{"formula": "YNbO4", "sg": "P2_1", "case": "-1.6% biaxial strain in the (100) plane", "xc": "GW (G0W0 from PBE)", "calculated energy band gap [eV]": 3.8, "measured": "unstrained YNbO4 (C2/c): band gap = 4.4 eV (transmittance)"}